Simulation summary

| Formula | Symmetry | Case | Theory | Remark | Ionization energy [eV] | experiment |
|---|---|---|---|---|---|---|
| WSSe | - | freestanding sheet | GGA-PBEsol | doubtful | 5.11 | - |
| γ-indium(II) selenide | No. 160 | freestanding sheet, 3 layers | r²SCAN | - | 5.75 | - |
| LiCoF₄ | No. 14 | (010) surface plane, 4.8 Å film | WC | not the ground state | 7.47 | - |
| Na₃I₂Br | No. 187 | (112̄0) surface plane, 4.3 Å film | r²SCAN+D4 | - | 6.83 | - |
| α-cristobalite SiO2 | P41212 | (100) surface, 10.1 Å film | GGA-PBEsol | - | 7.08 | SiO2 (amorphous): ionisation energy = 9.4 eV |
| YbGePI | No. 160 | freestanding sheet, 1 layer | rev-vdW-DF2 | doubtful; 4f levels left out | 5.89 | - |
| WMoO₆ | No. 31 | freestanding sheet, 1 layer | GGA-PBE | doubtful | 8.77 | - |
| Li₂VO₃ | No. 9 | (010) surface plane, 4.2 Å film | GGA-PBE | - | 2.89 | - |
| gallium monoselenide | - | freestanding sheet | DFT-LDA | - | 5.84 | - |
| Ga₂AlP₃ | No. 119 | (100) surface plane, 3.9 Å film | GGA-PBEsol | - | 5.73 | - |
| cuprite (red copper oxide) | - | (111) surface plane, 9.8 Å film | GGA-PBEsol | - | 4.89 | ionisation energy = 5.78 eV ((111) face, 90 K, 6 eV laser photoemission) |
| rutile-type zirconium(IV) oxide | - | (001) surface plane, 6.5 Å film | GGA-PBE | - | 6.29 | - |